Computed values

According to GGA-PBEsol, PuSe2 in P4/nmm ((001)-plane biaxial strain: +0.5%) has a unit cell dimension a of 4.060 Å, a cell length c of 8.038 Å, a density of 10.08 g/cc, an average distance from each atom to its closest neighbor of 2.911 Å, a smallest first-neighbour distance of selenium of 2.871 Å and a distance from selenium to the furthest atom in its first coordination sphere of 3.008 Å.
In experiments on unstrained Mg2Cu3SbO6 (R-3c), a = 5.344, c = 34.327 Å. According to r²SCAN, Mg2Cu3SbO6 in R-3c (-2.4% biaxial strain in the (10-10) plane) has a unit cell dimension a of 5.388 Å, a cell length c of 33.63 Å, a density of 5.508 g/cc, an average distance from each atom to its closest neighbor of 1.861 Å, a smallest first-neighbour distance of copper of 1.811 Å and a distance from copper to the furthest atom in its first coordination sphere of 1.811 Å.
At the r²SCAN level, Au5Li4 in I4/mmm shows a unit cell dimension a of 8.492 Å and a density of 11.48 g/cc.
Measurements on unstrained Bi2O3 (α (bismite), P21/c) find a density of 9.37 g/cm³ (calculated from unit cell, X-ray density). According to GGA-PBEsol, Bi2O3 in P31c ((0001)-plane biaxial strain: -2.4%) has a unit cell dimension a of 7.497 Å, a cell length c of 6.039 Å, a density of 10.53 g/cc, an average distance from each atom to its closest neighbor of 2.162 Å, a smallest first-neighbour distance of bismuth of 2.159 Å and a distance from bismuth to the furthest atom in its first coordination sphere of 2.493 Å.
According to GGA-PBEsol, Co2Fe2Ga2IrNi in P-4m2 has a unit cell dimension a of 3.821 Å, a cell length c of 6.499 Å, a density of 10.85 g/cc and an average distance from each atom to its closest neighbor of 2.484 Å.
According to GGA-PBEsol, Zn2Gd in Fd-3m has a unit cell dimension a of 7.626 Å, a density of 8.626 g/cc and an average distance from each atom to its closest neighbor of 2.851 Å.
According to GGA-PBEsol, GeMnZr in P-62m (parallel spins) has a unit cell dimension a of 6.635 Å, a cell length c of 3.781 Å, a density of 7.562 g/cc and an average distance from each atom to its closest neighbor of 2.588 Å.
When O6PbSb2 (P-31m) is measured, a = 5.298, c = 5.375 Å (hexagonal, X-ray diffraction). At the GGA-PBEsol level, rosiaite-type O6PbSb2 shows a unit cell dimension a of 5.334 Å, a cell length c of 5.366 Å, a density of 6.866 g/cc and an average distance from each atom to its closest neighbor of 2.070 Å.
According to HSE06, CdHg2ZnTe4 in I-4 (-1.6% biaxial strain in the (001) plane) has a unit cell dimension a of 6.350 Å, a cell length c of 13.18 Å, a density of 6.810 g/cc, an average distance from each atom to its closest neighbor of 2.724 Å, a smallest first-neighbour distance of cadmium of 2.824 Å and a distance from cadmium to the furthest atom in its first coordination sphere of 2.824 Å.
According to r²SCAN, Ir2LaYZn in Pmmn (6 GPa) has a unit cell dimension a of 5.816 Å, a b of 8.306 Å, a cell length c of 8.301 Å, a density of 11.22 g/cc, an average distance from each atom to its closest neighbor of 2.692 Å and a smallest first-neighbour distance of iridium of 2.519 Å.
At the GGA-PBEsol level, Y2Co5P2 in P4/mmm shows a unit cell dimension a of 3.836 Å, a cell length c of 8.276 Å, a density of 7.288 g/cc, an average distance from each atom to its closest neighbor of 2.351 Å, a smallest first-neighbour distance of phosphorus of 2.134 Å and a distance from phosphorus to the furthest atom in its first coordination sphere of 2.134 Å.
According to GGA-PBEsol, Co9CuTiW in R3m has a unit cell dimension a of 5.021 Å, a cell length c of 18.24 Å, a density of 10.32 g/cc, an average distance from each atom to its closest neighbor of 2.462 Å, a smallest first-neighbour distance of tungsten of 2.454 Å and a distance from tungsten to the furthest atom in its first coordination sphere of 2.550 Å.
At the HSE06+D3 level, C10H7Sb3 in P-1 shows a unit cell dimension a of 7.838 Å, a b of 8.333 Å, a cell length c of 10.89 Å, a density of 2.534 g/cc and an average distance from each atom to its closest neighbor of 1.348 Å.
When C7H5Br2NO2 (P-1) is measured, a = 4.259, b = 8.674, c = 12.083 Å (single crystal, 293 K, single-crystal X-ray diffraction, on the paper's own axes). According to HSE06+D3, C7H5Br2NO2 in P-1 has a unit cell dimension a of 4.451 Å, a b of 8.663 Å, a cell length c of 11.84 Å, a density of 2.284 g/cc, an average distance from each atom to its closest neighbor of 1.235 Å and a smallest first-neighbour distance of nitrogen of 1.278 Å.
According to r²SCAN, ordered LaZnAl0.75In0.25 in Pm has a unit cell dimension a of 7.751 Å, a b of 4.698 Å, a cell length c of 7.804 Å, a density of 5.920 g/cc, an average distance from each atom to its closest neighbor of 2.845 Å and a lattice angle β of the conventional cell of 91.26 deg.
At the r²SCAN level, As3Ga6InP4 in R3m shows a unit cell dimension a of 3.964 Å, a cell length c of 68.10 Å, a density of 4.739 g/cc and an average distance from each atom to its closest neighbor of 2.392 Å.
According to r²SCAN, Ba2Cu2BiAs in P-6m2 has a unit cell dimension a of 9.060 Å, a cell length c of 9.448 Å, a density of 6.781 g/cc, an average distance from each atom to its closest neighbor of 2.840 Å, a smallest first-neighbour distance of copper of 2.430 Å and a distance from copper to the furthest atom in its first coordination sphere of 2.770 Å.
Measurements on unstrained PtSn (niggliite, P63/mmc) find a = 4.1, c = 5.432 Å. Measurements on unstrained PtSn (niggliite, nickeline group, P63/mmc) find a density of 13.18 g/cm³. According to r²SCAN, hexagonal PtSn ((11-20)-plane biaxial strain: +2.25%) has a unit cell dimension a of 4.184 Å, a cell length c of 5.605 Å, a density of 12.58 g/cc, an average distance from each atom to its closest neighbor of 2.766 Å, a smallest first-neighbour distance of tin of 2.766 Å and a distance from tin to the furthest atom in its first coordination sphere of 2.772 Å.
According to r2SCAN+rVV10, HfS6SnTa in Cm has a unit cell dimension a of 18.99 Å, a b of 3.547 Å, a cell length c of 5.857 Å, a density of 5.644 g/cc, an average distance from each atom to its closest neighbor of 2.496 Å and a lattice angle β of the conventional cell of 90.57 deg.
At the HSE06 level, NaAg2AlF6 in Fm-3m shows a unit cell dimension a of 8.001 Å, a density of 4.925 g/cc, an average distance from each atom to its closest neighbor of 2.050 Å, a smallest first-neighbour distance of fluorine of 1.806 Å and a distance from fluorine to the furthest atom in its first coordination sphere of 1.806 Å.
At the HSE06 level, BiCl6Ga in R-3 shows a unit cell dimension a of 6.375 Å, a cell length c of 17.40 Å, a density of 3.998 g/cc and an average distance from each atom to its closest neighbor of 2.424 Å.
At the r²SCAN level, AgCu4Ir3 in Cm ((001)-plane biaxial strain: -0.5%) shows a unit cell dimension a of 18.16 Å, a b of 2.674 Å, a cell length c of 4.545 Å, a density of 14.54 g/cc, an average distance from each atom to its closest neighbor of 2.598 Å and a smallest first-neighbour distance of copper of 2.596 Å.
In the lab, unstrained LiTaO3 (R3c) shows a = 5.153, c = 13.781 Å (diffraction) and a density of 7450 kg/m³ (single crystal, trigonal 3m). At the HSE06 level, ferroelectric LiTaO3 in R3c (-1% uniaxial strain along [1-100]) shows a unit cell dimension a of 5.103 Å, a cell length c of 13.82 Å, a density of 7.497 g/cc, an average distance from each atom to its closest neighbor of 1.932 Å, a smallest first-neighbour distance of tantalum of 1.907 Å and a distance from tantalum to the furthest atom in its first coordination sphere of 2.069 Å.
At the HSE06 level, CuGeLu3S7 in P63 (10 GPa) shows a unit cell dimension a of 9.417 Å, a cell length c of 5.503 Å, a density of 6.958 g/cc, an average distance from each atom to its closest neighbor of 2.298 Å, a smallest first-neighbour distance of sulfur of 2.136 Å and a distance from sulfur to the furthest atom in its first coordination sphere of 2.207 Å.
As measured, F6NO2Sb (Cmmm) has a = 6.812, b = 7.352, c = 5.566 Å (150 K, X-ray diffraction, on the paper's own axes). At the HSE06+D3 level, F6NO2Sb in Cmmm shows a unit cell dimension a of 6.856 Å, a cell length c of 5.627 Å, a density of 3.288 g/cc, an average distance from each atom to its closest neighbor of 1.662 Å, a smallest first-neighbour distance of antimony of 1.887 Å and a distance from antimony to the furthest atom in its first coordination sphere of 1.899 Å.
At the r²SCAN level, C2N2TaZr3 in R-3m shows a unit cell dimension a of 3.242 Å, a cell length c of 31.79 Å, a density of 8.722 g/cc, an average distance from each atom to its closest neighbor of 2.278 Å, a smallest first-neighbour distance of zirconium of 2.286 Å and a distance from zirconium to the furthest atom in its first coordination sphere of 2.332 Å.
According to r²SCAN, Ge4IrNi4PdSi2 in I4mm has a unit cell dimension a of 5.377 Å, a cell length c of 11.44 Å, a density of 8.835 g/cc, an average distance from each atom to its closest neighbor of 2.366 Å, a smallest first-neighbour distance of silicon of 2.305 Å and a distance from silicon to the furthest atom in its first coordination sphere of 2.695 Å.
According to r²SCAN, AuPt5 in Cmmm has a unit cell dimension a of 3.999 Å, a b of 11.90 Å, a cell length c of 3.951 Å, a density of 20.71 g/cc and an average distance from each atom to its closest neighbor of 2.784 Å.
According to r²SCAN, Ti2W5 in Fmmm ((001)-plane biaxial strain: -0.75%) has a unit cell dimension a of 3.146 Å, a b of 4.476 Å, a cell length c of 31.58 Å, a density of 15.16 g/cc, an average distance from each atom to its closest neighbor of 2.735 Å and a smallest first-neighbour distance of titanium of 2.735 Å.
According to HSE06+D3, C10H8Br2F2Sb2Pt in P-1 has a unit cell dimension a of 4.006 Å, a b of 8.836 Å, a cell length c of 10.05 Å, a density of 3.614 g/cc, an average distance from each atom to its closest neighbor of 1.355 Å and a smallest first-neighbour distance of carbon of 1.080 Å.
As measured, Bi4CsTe6 (C2/m) has a = 51.92, b = 4.402, c = 14.512 Å (single crystal, 293 K, single-crystal X-ray diffraction, on the paper's own axes) and a density of 7.088 g/cm³ (single crystal, 293 K, X-ray density, single-crystal X-ray diffraction). According to HSE06, Bi4CsTe6 in C2/m has a unit cell dimension a of 52.28 Å, a b of 4.409 Å, a cell length c of 14.69 Å, a density of 6.926 g/cc, an average distance from each atom to its closest neighbor of 3.107 Å and a lattice angle β of the conventional cell of 100.7 deg.
When V2O5 (Pmmn) is measured, a = 11.512, b = 4.371, c = 3.564 Å (alpha, orthorhombic layered, Pmnm setting, X-ray diffraction, on the paper's own axes) and the density is 3.357 g/cm³ (rhombic, 291 K). According to r2SCAN+D3(BJ), α-V2O5 in Pmmn has a unit cell dimension a of 3.535 Å, a b of 11.54 Å, a density of 3.467 g/cc and an average distance from each atom to its closest neighbor of 1.686 Å.